Measurements on unstrained NiPS3 (monoclinic layered honeycomb, C2/m) find an ordered moment of 1.05 μB (for Ni, quoted from earlier experiment). With rev-vdW-DF2, we obtain for NiPS3 in C2/m (-0.5% biaxial strain in the (001) plane) a mh* (harmonic average over directions) of 0.749 m0, a maximum spin magnetic moment on a single atom of 1.031 Bohr magnetons, an elastic strain energy of 0.598 meV/atom and an avg. in-plane stress (+ = tension) of -0.928 GPa.